When BaMn₂P₂ (I4/mmm) is calculated with vdW-DF-cx, the net magnetization is 0.56 μB per atom.
When Cs2AgF4 (Cmce) is calculated with rev-vdW-DF2, the volume per atom is 21.2 Å³/atom. In experiments on Cs2AgF4 (I4/mmm), the volume is 21.27 Å³/atom (diffraction).
We ran optB86b-vdW on half-Heusler YNiSb and found that its heat of formation is -0.94 eV atom⁻¹.
We ran DFT (PBE) on HfMo2 (Fd-3m) and found that its heat of formation is -0.16 eV atom⁻¹. Experiment gives HfMo2 (Fd-3m) a formation enthalpy of -19.2 kJ/mol (powder, high-temperature direct synthesis calorimetry).